DFT results

Sb₄Se₃ (R3̄m, no. 166), uniaxial [11̄00] strain of +1% by optPBE-vdW -> V/N 29.8 Å³/atom
zinc-blende ZnSe (F4̄3m, no. 216), under 1 GPa pressure by optB88-vdW -> V/N 23.4 Å³/atom; vs measured: ZnSe (F-43m) at ambient pressure: volume 22.76 Å³/atom (diffraction)
Cu2GeTe3 (Cm) by optPBE-vdW -> V/N 28.2 Å³/atom
Mg₂Be₂SSe₃ (P3m1, no. 156) by TM -> V/N 20.4 Å³/atom
HgZn₅S₄Te₂ (R3, no. 146) by DFT-HSE06 -> V/N 23.7 Å³/atom
Ca₂MgNBi (P4/mmm, no. 123) by optPBE-vdW -> V/N 21.6 Å³/atom
SrPdPt₃Ag (R3m, no. 160) by DFT-r2SCAN -> V/N 18.5 Å³/atom
B2 MnPd (Pm-3m), +2% biaxial strain in the (110) plane by DFT-HSE06 (remark: not the ground state) -> V/N 15.9 Å³/atom; vs measured: unstrained MnPd (Pm-3m): volume 15.63 Å³/atom (diffraction)
BaZn (Cmcm) by N12 -> V/N 34.6 Å³/atom
Au2Ag2Al (I4/mmm) by PET-MAD-S 1.6 (machine-learned potential) -> V/N 16.9 Å³/atom
TiMoC (Cm, no. 8) by LAK -> V/N 12.9 Å³/atom
MgP3 (R-3m) by DFT-PBEsol -> V/N 18.6 Å³/atom
Al₃PO₇ (R3m, no. 160) by DFT-r2SCAN -> V/N 10.1 Å³/atom
BaSr₂Bi₂ (P3̄m1, no. 164) by DFT-r2SCAN (remark: doubtful: two programs disagree under PBEsol) -> V/N 44.8 Å³/atom
CdSnS₂ (P4/mmm, no. 123) by optB88-vdW -> V/N 22.7 Å³/atom
tetragonal scheelite bismuth vanadium tetraoxide, uniaxial [001] strain of -1% by MACE-MPA-0 (machine-learned potential) -> V/N 13.1 Å³/atom; vs measured: unstrained BiVO4 (Pbcn): volume 13.51 Å³/atom (diffraction)
NaMgAs (P6̄m2, no. 187) by PBEsol+D3(BJ) -> V/N 24.0 Å³/atom; vs measured: NaMgAs (P4/nmm): volume 23.26 Å³/atom (diffraction)
Hf₃SSe₅ (P3m1, no. 156) by rVV10 -> V/N 25.2 Å³/atom
Pb3CdTeS3 (Pmmm) by DFT-HSE06 -> V/N 27.3 Å³/atom
NbIrCo₂ (P4/mmm, no. 123), (110)-plane biaxial strain: -0.8% by DFT-HSE06 -> V/N 12.5 Å³/atom
iron monosilicide (FeSi) (Pm3̄m, no. 221), (001)-plane biaxial strain: +2% by PET-MAD-S 1.6 (machine-learned potential) -> V/N 10.4 Å³/atom
Al₂CTe (I4̄2d, no. 122) by DFT-r2SCAN -> V/N 18.6 Å³/atom
ZrZnAl2 (P4/mmm) by optB88-vdW -> V/N 17.0 Å³/atom
FeBiTe (P2₁/c, no. 14) by LAK -> V/N 23.3 Å³/atom